formula, symmetry, method, average volume per atom [Å3/atom], experimental value
tetragonal TaNaK2Te4, "I-42m, no. 121", r2SCAN+rVV10, 35, -
orthorhombic InRu6Zr5, "Immm, no. 71", DFT (r2SCAN), 17, -
trigonal BiSn2Rb2Sb, "P3m1, no. 156", r2SCAN+rVV10, 39, -
Mg3Rh2Ag3, P-62m, DFT (r2SCAN), 17, -
tetragonal PtIrTiMg, "I-4m2, no. 119", DFT (r2SCAN), 15, -
monoclinic SrGeOsO6, "C2, no. 5", DFT (r2SCAN), 13, -
Cu2MgV2O8, P21/c, r2SCAN+U, 12, volume 11.92 Å³/atom (diffraction)
tetragonal Fe9LaSi4, "I4/mcm, no. 140", DFT (r2SCAN), 14, -
hexagonal AuSrGe, "P63/mmc, no. 194", DFT (r2SCAN), 25, -
tetragonal Mg4La5Sr, "P4/mmm, no. 123", DFT (r2SCAN), 35, -
TlLuP2S6, P21, DFT (r2SCAN), 24, -
orthorhombic IrPdAgO4, "Imma, no. 74", DFT (r2SCAN), 13, -
Sc2Zn3Si, Fmmm, DFT (r2SCAN), 17, -
orthorhombic SnSc4GeN, "Cmcm, no. 63", DFT (r2SCAN), 19, -
rhombohedral RuCo2La, "R-3m, no. 166", DFT (r2SCAN), 19, -
rhombohedral TaRb3PoSe3, "R3m, no. 160", r2SCAN+rVV10, 37, -
Ca3ZnGa, Cmcm, DFT (r2SCAN), 28, -
triclinic SnRb2S3, "P-1, no. 2", r2SCAN+rVV10, 32, -
La8CoAg2, C2/m, DFT (r2SCAN), 33, -
monoclinic ZrCdLi2Se4, "P2/m, no. 10", DFT (r2SCAN), 21, -
triclinic NpNiLi2O6, "P1, no. 1", r2SCAN+U, 10, -
tetragonal La3Se2S, "I4/mmm, no. 139", r2SCAN+rVV10, 27, -
trigonal PuZnCl6, "P-31m, no. 162", r2SCAN+rVV10, 27, -
cubic Ru2TiSc, "Fm-3m, no. 225", DFT (r2SCAN), 15, -